Computed values

PBEsol predicts that CsLaTe2(11-20) surface (R-3m) (7.0 Å thin film) has an ionization energy of 3.9 eV.
Measurements on Si3N4 (P63/m) find a volume of 10.39 Å³/atom (150 K, diffraction). PBEsol predicts that β-silicon nitride has a volume of 10 Å³/atom.